{"formula": "intermetallic Li3Cd", "sg": "Fm-3m", "case": "(1 1 0) surface, 7.0 Å thick", "xc": "PBE", "calculated electronic band gap [eV]": 0.00}
{"formula": "Ga3AsPSb", "sg": "P1", "xc": "PBEsol+D3", "calculated electronic band gap [eV]": 0.37}
{"formula": "Ga2SbBi", "sg": "R3m", "case": "(11-20) surface, 9.0 Å thick", "xc": "r²SCAN", "calculated electronic band gap [eV]": 0.51}
{"formula": "Heusler SnMnNi2", "sg": "Fm-3m", "case": "(1 1 0) surface, 8.6 Å thick", "xc": "PBE", "calculated electronic band gap [eV]": 0.00}
{"formula": "MoSSe", "sg": "Pm", "xc": "PBE0@PBE", "calculated electronic band gap [eV]": 1.79, "observed": "MoSSe (P3m1): optical gap = 1.68 eV (film, 1 layer, photoluminescence)"}
{"formula": "zinc-blende aluminum phosphide", "xc": "GW (G0W0 from PBE)", "calculated electronic band gap [eV]": 2.24, "observed": "band gap = 2.45 eV (300 K, indirect absorption edge)"}
{"formula": "titanium dioxide", "sg": "Pnma", "case": "(0 1 0) surface, 7.5 Å thick", "xc": "HSE06", "calculated electronic band gap [eV]": 4.80, "observed": "bulk TiO2 (I41/amd): band gap = 3.4 eV"}
{"formula": "ferroelectric lithium niobate", "xc": "HSE06@PBE", "calculated electronic band gap [eV]": 5.45, "observed": "band gap = 3.97 eV (optical absorption edge)"}
{"formula": "wurtzite SiGe", "sg": "P63mc", "xc": "optB88-vdW", "calculated electronic band gap [eV]": 0.54, "observed": "Si0.5Ge0.5 (alloy, amorphous): optical gap = 1.45 eV (film, hydrogenated a-Si,Ge:H, about 50 at.% Ge, glow discharge, Tauc plot)"}
{"formula": "cubic CsHgCl3", "sg": "Pm-3m", "xc": "PBEsol", "calculated electronic band gap [eV]": 0.00}
{"formula": "GaInPAs", "sg": "Cm", "case": "(0 1 0) surface, 10.3 Å thick", "xc": "r²SCAN", "calculated electronic band gap [eV]": 1.54}
{"formula": "ZrSn2GeSi4O16", "sg": "Fmmm", "xc": "PBE0@PBE", "calculated electronic band gap [eV]": 5.05}
{"formula": "KO3Cl", "case": "thin (010)-oriented layer, thickness: approx. 11 Å", "xc": "HSE06", "calculated electronic band gap [eV]": 6.89}
{"formula": "Ru", "case": "(10-10) film, about 9 Å thick, with Co for the outermost Ru", "xc": "LDA", "calculated electronic band gap [eV]": 0.00}
{"formula": "magnesium silicon phosphide", "sg": "Pna21", "xc": "HSE06", "calculated electronic band gap [eV]": 2.57, "observed": "MgSiP2 (chalcopyrite, I-42d): band gap = 2.34 eV (UV-vis-NIR transmittance)"}
{"formula": "ZnTe", "sg": "F-43m", "case": "(110) surface, 13.1 Å film", "xc": "HSEsol", "calculated electronic band gap [eV]": 2.33, "observed": "bulk ZnTe (F-43m): band gap = 2.26 eV (298 K)"}
{"formula": "barium sulfide Ba2S3", "sg": "I41md", "case": "(1 1 0) surface, 6.2 Å thick", "xc": "HSE06", "calculated electronic band gap [eV]": 2.70}
{"formula": "scandium indium nitride Sc2InN3", "sg": "I4/mmm", "case": "(1 1 0) surface, 9.1 Å thick", "xc": "LDA", "calculated electronic band gap [eV]": 1.11}
{"formula": "indium gallium nitride InGa2N3", "sg": "Cmc21", "case": "(1 1 0) surface, 9.9 Å thick", "xc": "PW91", "calculated electronic band gap [eV]": 1.11}
{"formula": "TlGaTe2", "sg": "I4/mcm", "xc": "r²SCAN", "calculated electronic band gap [eV]": 0.88, "observed": "band gap = 0.84 eV (thermal gap from electrical transport)"}
{"formula": "Al2PAs", "sg": "P3m1", "xc": "HSE06@PBE", "calculated electronic band gap [eV]": 2.40}
{"formula": "AlGa3P2As2", "sg": "R3m", "case": "(11-20) surface, 7.9 Å thick", "xc": "LDA", "calculated electronic band gap [eV]": 1.05}
{"formula": "Pb3ZrHfSnO9", "sg": "Pm", "xc": "HSE06@PBE", "calculated electronic band gap [eV]": 3.84}
{"formula": "2H-WSSe", "case": "2D form, 2-layer stack", "xc": "rev-vdW-DF2", "calculated electronic band gap [eV]": 1.05, "observed": "WSSe (P3m1): optical gap = 1.9 eV (film, 1 layer, 0 K, photoluminescence)"}
{"formula": "tetragonal silver gallium sulfide", "case": "(1 1 0) surface, 4.1 Å thick", "xc": "PBE0@PBE", "calculated electronic band gap [eV]": 4.41, "observed": "bulk AgGaS2 (chalcopyrite, I-42d): band gap = 2.64 eV (298 K, direct)"}
{"formula": "AuCuSn2", "sg": "Imm2", "xc": "BLYP", "calculated electronic band gap [eV]": 0.00}
{"formula": "potassium mercury oxide K2HgO2", "sg": "I4/mmm", "case": "(1 0 0) surface, 3.9 Å thick", "xc": "HSE06@PBE", "calculated electronic band gap [eV]": 3.24}
{"formula": "GaInSSe", "sg": "R3m", "xc": "HSE06@PBE", "calculated electronic band gap [eV]": 1.32}
{"formula": "α-vanadium pentoxide", "case": "(0 1 0) surface, 17.5 Å thick", "xc": "PBEsol", "calculated electronic band gap [eV]": 1.03, "observed": "bulk V2O5 (Pmmn): band gap = 2.1 eV"}
{"formula": "Hg2STe", "sg": "P3m1", "case": "(11-20) surface, 4.4 Å film", "xc": "PBE", "calculated electronic band gap [eV]": 1.74}
{"formula": "chalcopyrite magnesium silicon nitride", "case": "(1 1 0) surface, 9.8 Å thick", "xc": "PBE0@PBE", "calculated electronic band gap [eV]": 4.67, "observed": "bulk MgSiN2 (wurtzite-type superstructure, orthorhombic, Pna21): band gap = 5.6 eV (powder, X-ray absorption and emission spectroscopy)"}
{"formula": "tungsten molybdenum carbide WMo2C3", "sg": "P-6m2", "xc": "LDA", "calculated electronic band gap [eV]": 0.00}